DFT results

We ran hybrid DFT (HSE06) on orthorhombic ordered Ba0.25Sr0.75O2 [Fmmm] (-3% uniaxial deformation along [001]) and found that its calculated band gap is 4.20 eV.
We ran DFT (r2SCAN) on orthorhombic CdB2O4 (cadmium metaborate) [Cccm] and found that its density is 4.973 g/cm³, its mean distance to the nearest neighbour is 1.609 Å, its lattice constant a is 4.049 Å, its lattice constant b is 8.075 Å, its lattice constant c is 8.090 Å and its mean distance from the Cd site to its 8 nearest neighbours is 2.438 Å.
We ran DFT (LDA) on orthorhombic PbSiC2 [Pmm2] (using the SnSiC2 cell parameters) and found that its density of states within about 0.2 eV of the Fermi level is 0.304 states/eV per atom.
When cubic Ca6In2O [Fm-3m] is calculated with hybrid DFT (HSE06), the volume is 27.9 Å³/atom.
We ran BLYP on beta-boron oxide (remark: doubtful: it includes the strain energy of another functional's geometry) and found that its energy relative to the P3121 structure is 86.67 meV/atom.
We ran hybrid DFT (HSE06) on tetragonal CoNiAl2 [P4/mmm] and found that its density of states within about 0.2 eV of the Fermi level is 0.228 states/eV per atom and its mean Fermi velocity is 8.059 10⁵ m/s.
We ran EAM (force field) on orthorhombic Fe7Ni5 [Pmm2] (remark: without LO-TO splitting) and found that its highest zone-center phonon is 304 cm-1.
When Ni5InCu4Bi2 [Cm] is calculated with DFT-PBEsol, the calculated band gap is 0.00 eV.
We ran DFT (r2SCAN) on tetragonal Ti4Ir2Co4NiPtAl4 [I-42m] (-2% uniaxial deformation along [001]) and found that its magnetic moment is 0.37 μB/atom.
When monoclinic SrTeF6 [C2/m] is calculated with DFT-PBEsol, the formation energy is -2.72 eV/atom.
When tetragonal Ni9ZnAs2 [P4/mmm] is calculated with SevenNet-0 (machine-learned potential), the volume is 11.4 Å³/atom.
We ran DFT-PBEsol on tetragonal BaIr2BAs [I4mm] (+5.4% [110]/[001] shear strain) and found that its calculated band gap is 0.00 eV.
We ran hybrid DFT (HSE06) on HfO2 [Pca21] and found that its calculated smallest direct gap is 6.328 eV and its hole mass (harmonic mean over directions) is 1.824 m_e. As measured, HfO2 (monoclinic, P21/c) has a smallest direct gap of 5.61 eV (powder, 300 K, diffuse reflectance).
When tetragonal Mg2GeTe4 [I-42m] is calculated with WC, the formation energy is -0.40 eV/atom.
We ran hybrid DFT (HSE06) on monoclinic ordered ZnSnP1.5Sb0.5 [C2] and found that its calculated smallest direct gap is 1.027 eV.
When AuTaNbSb3 [I212121] is calculated with r²SCAN-L, the density of states within about 0.4 eV of the Fermi level is 0.538 states/eV per atom.
When A15 Nb3Ir is calculated with SOGGA, the bulk modulus is 246 GPa.
When CdClI [P-1] (Cm order with 58% unlike pairs) is calculated with r²SCAN+D3(BJ), the lattice constant a is 4.089 Å, the lattice constant b is 6.900 Å, the lattice constant c is 8.174 Å, the density is 4.807 g/cm³ and the mean distance to the nearest neighbour is 2.759 Å.
We ran mBEEF on cubic Laves phase YCo2 [Fd-3m] (under biaxial strain of +0.8% in the (111) plane) and found that its density of states within about 0.2 eV of the Fermi level is 0.741 states/eV per atom, its spin polarisation near the Fermi level is -51.28 % and its largest spin moment on one atom is 1.257 μB.
When trigonal B4P2NSb [P3m1] is calculated with GFN1-xTB (tight binding), the calculated band gap is 0.00 eV.
When an isolated sheet of CdSn5O6 (+0.8% in-plane biaxial strain) is calculated with r²SCAN+rVV10 (remark: doubtful), the electron affinity is 3.23 eV.
When tetragonal MgSc2Fe [P4/mmm] (under biaxial strain of -2% in the (001) plane) is calculated with DFT (r2SCAN) (remark: without LO-TO splitting), the highest zone-center phonon is 277 cm-1.
We ran DFT-PBEsol on orthorhombic FeCo3Ag [Cmcm] (using the FePd3Ag cell parameters) and found that its magnetic moment is 1.61 μB/atom.
When In6AlAs2P5 [Cm] is calculated with hybrid DFT (HSE06), the calculated band gap is 1.39 eV.